Computed values

PET-OMat-S (machine-learned potential) gives ordered InP0.5As0.5 [P-4m2, No. 115] (remark: without LO-TO splitting) a highest Γ-point phonon frequency of 282 cm⁻¹.
SevenNet-0+D3(BJ) (machine-learned potential) predicts that Hf3S4Se2 [P-3m1, No. 164] (remark: without LO-TO splitting) has a highest Γ-point phonon frequency of 334 cm⁻¹.
SevenNet-l3i5 (machine-learned potential) predicts that Dy2CF2 [P-3m1, No. 164] (remark: without LO-TO splitting) has a highest Γ-point phonon frequency of 463 cm⁻¹.
GGA-PBEsol predicts that GaPO4 [I-4, No. 82] (remark: without LO-TO splitting) has a highest Γ-point phonon frequency of 1034 cm⁻¹.
GGA-PBE gives a 2D sheet of HfSTe (remark: without LO-TO splitting) a highest Γ-point phonon frequency of 283 cm⁻¹.
PET-OMat-S (machine-learned potential) predicts that BaLi2 [P6/mmm, No. 191] (remark: without LO-TO splitting) has a highest Γ-point phonon frequency of 265 cm⁻¹.
GGA-PBE predicts that MgLu2O4 [I4/mmm, No. 139] (P = 6 GPa) (remark: doubtful; without LO-TO splitting) has a highest Γ-point phonon frequency of 906 cm⁻¹.
In experiments on ThO2 (Fm-3m), the highest zone-centre phonon is 466 cm⁻¹ (by Raman spectroscopy, on a single crystal). GGA-PBEsol gives ThO2 [Fm-3m] (remark: without LO-TO splitting) a highest Γ-point phonon frequency of 451 cm⁻¹.